Simulation summary

[LAK] SiC7 in P-43m: effective mass of electrons = 0.41 m_0
[DFT-PBE] Dy₂Cr₃Fe₁₄P₃ in R3̄m: cell volume per atom = 13.9 Å^3/atom
[DFT-PBE] MgScYO₄ in Aem2, 6 GPa: longest center-to-vertex distance in the O coordination polyhedron = 2.236 Å, ΔV/V0 = -5.842 %
[GFN1-xTB (tight binding)] 2H-WSSe (remark: without LO-TO splitting): maximum zone-center phonon frequency (no LO-TO splitting) = 419 cm-1 [measured: WSSe (Janus 2H-type monolayer, P3m1): highest zone-centre phonon = 420 cm⁻¹ (monolayer, 298 K, Raman)]
[DFT (r2SCAN)] half-Heusler ScAuSn in F-43m: computed minimum vertical band gap = 1.489 eV
[TPSS] Ti2Sn in P63/mmc, -0.5% biaxial strain in the (0001) plane (remark: doubtful): electronic DOS in a window of about ±0.2 eV centered on the Fermi energy = 0.565 states/eV per atom
[DFT (LDA)] Sn₃SSeTe in P3m1: ΔEf = -0.48 eV/atom
[HSE03] ZnCd₃Te₄ in P4̄3m, uniaxial strain ε = -2.4% along [110]: computed VBM–CBM gap = 1.63 eV
[PW91] CoNiAs₂ in P3̄m1, uniaxial strain ε = -1.6% along [112̄0]: computed VBM–CBM gap = 0.00 eV
[DFT (r2SCAN)] WNbS₂Te₂, free-standing 2D crystal: computed VBM–CBM gap = 0.00 eV
[rev-vdW-DF2] NiPO3 in C2/m: cell volume per atom = 10.7 Å^3/atom
[hybrid DFT (HSE06)] Sr₂PbTi₃O₉ in P4/mmm, 4 GPa: computed minimum vertical band gap = 3.376 eV
[MACE-MPA-0 (machine-learned potential)] In₂GaAlAs₄ in R3m: ΔEf = -0.30 eV/atom
[DFT (r2SCAN)] ScYO₃ in R3c, uniaxial strain ε = -0.75% along [0001]: cell volume per atom = 12.9 Å^3/atom
[DFT-PBEsol] MgAlSi in P4/nmm: density ρ = 2.464 g/cc, mean nearest-neighbour distance = 2.632 Å, lattice parameter a = 3.965 Å, unit cell dimension c = 6.805 Å, average Mg-site bond length (13 nearest neighbors) = 3.119 Å
[MACE-MPA-0+D3(BJ) (machine-learned potential)] InB3N3As in Pmm2 (remark: doubtful: it relaxed to a cell whose proportions differ from the given one's by over 8%): ΔEf = -0.04 eV/atom
[PBE+D3(BJ)] orthorhombic tridymite (SiO2) in C2221, +1% uniaxial strain along [100], other dimensions held: computed minimum vertical band gap = 5.496 eV [measured: unstrained SiO2 (P42/mnm): optical gap = 8.75 eV (single crystal, 290 K, optical absorption threshold)]
[rev-vdW-DF2] SnSe in Pnma, lattice parameters set to GeSe values: computed VBM–CBM gap = 0.00 eV [measured: unstrained SnSe (orthorhombic, Pnma): band gap = 0.9 eV]
[DFT-PBE] GeSiN2O in P21, +1.5% biaxial strain in the (100) plane: cell volume per atom = 13.5 Å^3/atom
[MACE-MPA-0 (machine-learned potential)] HfZrNb₂N₄ in Pmm2: frequency of the lowest Γ-point optical mode (negative values denote imaginary frequencies) = 141.8 cm-1
[DFT-PBE] CaCuP in P63/mmc, -1.5% biaxial strain in the (0001) plane (remark: doubtful): electronic DOS in a window of about ±0.2 eV centered on the Fermi energy = 0.156 states/eV per atom
[DFT-PBEsol] fergusonite LaNbO₄, +1% (010) biaxial strain: computed VBM–CBM gap = 3.62 eV [measured: unstrained LaNbO4 (monoclinic fergusonite, C2/c): band gap = 4.35 eV (powder, UV-vis diffuse reflectance)]
[GFN1-xTB (tight binding)] Ga₂Al₃P₃As₂ in R3m, uniaxial strain ε = +2.25% along [0001]: strain energy = 3.788 meV atom⁻¹, uniaxial stress (+ tensile, − compressive) = 2.439 GPa
[PET-MAD-S 1.6 (machine-learned potential)] VMoZn₆ in P4/mmm: frequency of the lowest Γ-point optical mode (negative values denote imaginary frequencies) = 127.3 cm-1